Calculated properties

Y3ScAs4 (P2/c) / r2SCAN / E_f: -1.74 eV atom⁻¹
sodium cobalt fluoride Na₆CoF₈ (Fm3̄m) / r2SCAN+U / volume per atom: 12.8 Å^3/atom
cesium potassium cobalt hydride CsK₂CoH₆ (R3̄) / r2SCAN / volume per atom: 15.4 Å^3/atom
hafnium aluminum germanide Hf₂Al₆Ge (C2/m) / r2SCAN / PDOS(EF) of hafnium 5d orbitals per eV per atom of Hf: 0.73 / PDOS(EF) of aluminum 3p orbitals per eV per atom of Al: 0.25 / PDOS(EF) of germanium 4s orbitals per eV per atom of Ge: 0.014 / PDOS(EF) of germanium 4p orbitals per eV per atom of Ge: 0.15
wurtzite gallium phosphide (P6₃mc) / GW (G0W0@r2SCAN) / calculated Eg^dir: 2.33 eV / Z factor at the valence band edge: 0.78 / quasiparticle residue at the bottom of the conduction band: 0.80 / calculated band gap with SOC: 2.31 eV / calculated smallest same-k valence-to-conduction gap with SOC: 2.31 eV [observed: GaP (P63mc): band gap = 2.19 eV (nanostructure, film, 10 K, photoluminescence excitation)]
francium rubidium thallium chloride Fr₂RbTlCl₆ (Fm3̄m) / r2SCAN+rVV10 / mean Bader charge on francium atoms: 0.90 e / mean Bader charge on rubidium atoms: 0.84 e / mean Bader charge on thallium atoms: 1.42 e / mean Bader charge on chlorine atoms: -0.68 e
Fe-Co-Al compound Fe₂CoAl (Immm) / r2SCAN / reflectivity at 450 nm: 50 % / reflectivity at 550 nm: 49 % / reflectivity at 633 nm: 51 % / reflectivity at 650 nm: 51 %
rubidium barium arsenide RbBaAs (Pnma) / r2SCAN+rVV10 / effective mass of electrons: 0.25 m₀
calcium manganese oxide Ca₅MnO₆ (C2/m) / r2SCAN+U / second-order elastic constant C46: -2.2 GPa
lanthanum cobalt nickel silicide La₂CoNi₃Si₄ (P4̄m2) / r2SCAN / absolute value of eQV_zz/h at the cobalt nucleus: 37.7 MHz / max. NQR freq. (Co): 8.08 MHz
zinc indium selenide (ZnIn₂Se₄) (P3m1) / r2SCAN+rVV10 / 300 K effective density of valence-band states NV: 7.9e+19 cm^-3 / energy separation between the two highest valence bands: 0.00 eV
Eu(SO4)Cl (P21/c) / r2SCAN / shortest S–O distance: 1.46 Å / shortest Eu–O distance: 2.31 Å / shortest Eu–Cl distance: 2.82 Å
Sc-Au compound Sc₃Au₁₁ (Immm) / r2SCAN / volume per atom: 19.0 Å^3/atom
YSc2Cu4Si4 (Immm) / r2SCAN / unscreened intraband plasma energy: 3.11 eV / lowest bare plasma energy over all polarisations: 2.43 eV / lowest volume plasmon energy Ep: 16.25 eV / solar absorptance αs (opaque): 50 % / daylight transmission at 10 nm thickness: 21 % / width of the energy range where the principal components of Re ε differ in sign: 0.00 eV
Sr-Ag-Al compound Sr₂AgAl₇ (P4mm) / r2SCAN / electric field gradient (EFG) Vzz at silver nuclei: -7.03 ×10²¹ V/m² / asymmetry parameter of the electric field gradient at Ag: 0.00
NaMn3O8 (C2/m) / r2SCAN+U / volume per atom: 12.4 Å^3/atom